First-principles data

With r2SCAN+U, we obtain for ferrous dititanate in Cmcm a largest site-resolved magnetic moment of 3.40 Bohr magnetons, a magnetization of 0.00 T and a FM stabilisation energy against the most favourable competing order of -13 meV per magnetic atom.
Calculations on Sr2CuTeO6 in I4/m with r2SCAN yield a largest site-resolved magnetic moment of 0.68 Bohr magnetons, a magnetization of 0.00 T and a FM stabilisation energy against the most favourable competing order of -2 meV per magnetic atom. Experiment gives it an ordered moment of 0.69 μB (for Cu, at 1.5 K, by neutron diffraction).
With r2SCAN+U+rVV10, we obtain for calcite-type vanadium(III) borate a largest site-resolved magnetic moment of 1.60 Bohr magnetons, a magnetization of 0.52 T and a FM stabilisation energy against the most favourable competing order of 7 meV per magnetic atom. In the lab, it shows a saturation moment per atom of 0.362 μB (single crystal, static magnetisation).
Calculations on pseudobrookite iron(III) titanate with r2SCAN yield a largest site-resolved magnetic moment of 3.77 Bohr magnetons, a magnetization of 0.00 T and a FM stabilisation energy against the most favourable competing order of -183 meV per magnetic atom.